[PBE+U] EuNi2GeSb (P4/nmm): largest on-site spin moment = 6.710 μB
[PBE+U] RbMnVF₆ (Imma): largest on-site spin moment = 4.670 μB
[r2SCAN+rVV10] VSeTe, 2D sheet, uniaxial strain ε_xx = +1%, x ∥ shortest lattice vector: largest on-site spin moment = 1.248 μB, strain energy = 0.715 meV atom⁻¹, in-plane uniaxial stress (+ tensile, − compressive) = 0.663 N/m
[PBE+U] Sr2NiIn2O6 (Cmce): largest on-site spin moment = 1.670 μB
[PBE+U] NaSrCoF₆ (P1): largest on-site spin moment = 3.280 μB
[HSE06] MnNiF₄ (Cmmm), +2.25% equibiaxial strain in (100): largest on-site spin moment = 4.624 μB
[AM05] K₂MgCrF₆ (I4/mmm), at 5 GPa: largest on-site spin moment = 3.635 μB
[PBEsol] Co6Pd (P-3m1), -1.5% biaxial strain in the (0001) plane: largest on-site spin moment = 1.702 μB, strain energy = 8.055 meV atom⁻¹, avg. in-plane stress (+ = tension) = -8.022 GPa
[PBE] Ba₂Co₂Al (C2): largest on-site spin moment = 0.870 μB
[PW91] H₂MnO₂, 2D sheet, in-plane ε_xx = ε_yy = -1%: largest on-site spin moment = 4.598 μB, strain energy = 0.919 meV atom⁻¹, average in-plane stress (tensile positive) = -0.812 N/m
[rVV10] Ge₂V₂Te₅ (P3̄m1), P3̄m1 chemical order, 0% hetero-pairs: largest on-site spin moment = 2.533 μB, total energy with respect to the P3̄m1 configuration with 29% unlike-atom pairs = 33.69 meV atom⁻¹
[LAK] Sr2RuSnO6 (I4/m): largest on-site spin moment = 1.505 μB
[LDA] rubidium tetrafluoroferrate(III) (P4/mmm): largest on-site spin moment = 3.956 μB
[vdW-DF] CdVO3 (Cmcm): largest on-site spin moment = 0.977 μB
[PBE+U] Gd₆Cu₇Zn₁₆ (I4̄2m): largest on-site spin moment = 6.970 μB
[PBE+D3(BJ)] PrBiTe₂Cl₂ (P4mm), +1% [110] uniaxial strain: largest on-site spin moment = 1.937 μB
[r²SCAN] Ni₂Te₂O₉ (Fdd2): largest on-site spin moment = 1.300 μB
[r²SCAN] Rb₂VTe₃O₁₂ (R3̄m): largest on-site spin moment = 0.900 μB
[PBEsol] KLaCrO₃ (C2): largest on-site spin moment = 2.447 μB
[PBE+U] tavorite VPO₄F: largest on-site spin moment = 1.040 μB
[PBE] Ba3Mn4Pt4 (Cmcm): largest on-site spin moment = 3.740 μB
[PBE] LaFeAl₂O₆ (Fm3̄m) (remark: not the ground state): largest on-site spin moment = 3.814 μB
[LDA] FePS3 (C2/m), -1.2% biaxial strain in the (001) plane (remark: not the ground state): largest on-site spin moment = 0.000 μB, avg. in-plane stress (+ = tension) = -2.447 GPa [measured: unstrained FePS3 (monoclinic layered, C2/m): ordered moment = 4.52 μB (single crystal, for Fe, 2 K, single-crystal neutron diffraction)]
[r²SCAN] V₅NiO₉F₃ (Cm): largest on-site spin moment = 1.770 μB